Q: What does r2SCAN meta-GGA give for RbKTl2Cl4 (P2/m)?
A: The cell volume per atom is 34 Å3/atom.

Task: estimate the r²SCAN+rVV10 result for AlSb (aluminum antimonide) (F-43m, no. 216).
Answer: cell volume per atom 29 Å3/atom
Measurements on it find a volume of 28.86 Å³/atom (diffraction).

Task: estimate the LC-ωPBE result for Ba1 Cu2 O2 (I41/amd, no. 141).
Answer: cell volume per atom 16 Å3/atom
Experiment gives it a volume of 16.48 Å³/atom (diffraction).

Q: What does PET-OMat-S+D3(BJ) (machine-learned potential) give for chalcopyrite lithium gallium selenide?
A: The cell volume per atom is 23 Å3/atom.
When LiGaSe2 (Pna21) is measured, the volume is 22.98 Å³/atom (diffraction).

Task: estimate the DFT (PBEsol) result for Au3 Hf2 Rh1 (P4mm, no. 99) (uniaxial strain ε = -1% along [110]).
Answer: cell volume per atom 17 Å3/atom

Task: estimate the revTPSS result for Ca2 Pd1 Pt1 (Fm-3m, no. 225).
Answer: cell volume per atom 21 Å3/atom

Q: What does MACE-MPA-0 (machine-learned potential) give for Ag2 Cu3 Sr1 (Imm2, no. 44)?
A: The cell volume per atom is 19 Å3/atom.

Task: estimate the PET-MAD-S 1.6 (machine-learned potential) result for Ag1 Ga2 Pt2 Zn2 (R-3m, no. 166).
Answer: cell volume per atom 16 Å3/atom

Q: What does vdW-DF-cx give for φ-AgIn2?
A: The cell volume per atom is 22 Å3/atom.
Experimentally, it has a volume of 22.17 Å³/atom (diffraction).

Q: What does DFT (PBEsol) give for Cu3 Pt1 Rh2 (P3m1, no. 156)?
A: The cell volume per atom is 13 Å3/atom.

Task: estimate the DFT (PBEsol) result for Ca1 La1 Si4 (I-4m2, no. 119).
Answer: cell volume per atom 21 Å3/atom

Q: What does vdW-DF-cx give for Bi1 Ca4 I1 S2 (I4/mmm, no. 139)?
A: The cell volume per atom is 28 Å3/atom.

Q: What does DFT (PBEsol) give for Mg1 O4 Te1 (I-4, no. 82)?
A: The cell volume per atom is 22 Å3/atom.

Task: estimate the PET-OMAD-S (machine-learned potential) result for Cd2 Mg1 S1 Se1 Te1 (Cm, no. 8).
Answer: cell volume per atom 28 Å3/atom

Task: estimate the SevenNet-l3i5 (machine-learned potential) result for As2 Ca1 (P21/m, no. 11).
Answer: cell volume per atom 24 Å3/atom

Q: What does r²SCAN+SOC give for rock-salt indium nitride?
A: The cell volume per atom is 13 Å3/atom.
When InN (P63mc) is measured, the volume is 15.39 Å³/atom (diffraction).

Q: What does r2SCAN meta-GGA give for Cd3 Mo1 N4 (Pmn21, no. 31)?
A: The cell volume per atom is 15 Å3/atom.

Q: What does r²SCAN+D3(BJ)-ATM+SOC give for LuAlBr6 (C2)?
A: The cell volume per atom is 30 Å3/atom.

Task: estimate the PET-OMat-S (machine-learned potential) result for Al3 In1 Sb4 (P-43m, no. 215) (P = 3 GPa).
Answer: cell volume per atom 30 Å3/atom

Q: What does PET-MAD-S 1.6 (machine-learned potential) give for Hg2SnSiAs4 (I-4) (-1% biaxial strain in the (001) plane)?
A: The cell volume per atom is 26 Å3/atom.

Q: What does HSE06 hybrid DFT give for Ba3 O1 S2 (P-3m1, no. 164)?
A: The cell volume per atom is 28 Å3/atom.

Q: What does DFT-LDA give for Ga1 In1 Mg1 Se2 Te2 (C2, no. 5)?
A: The cell volume per atom is 28 Å3/atom.

Q: What does DFT-LDA give for Sb2 Se2 Te1 (R-3m, no. 166)?
A: The cell volume per atom is 27 Å3/atom.
Experimentally, Sb2 Se2 Te1 (R3m) has a volume of 28.79 Å³/atom (diffraction).

Q: What does r2SCAN meta-GGA give for Cs2RbRhCl6 (Fm-3m)?
A: The cell volume per atom is 32 Å3/atom.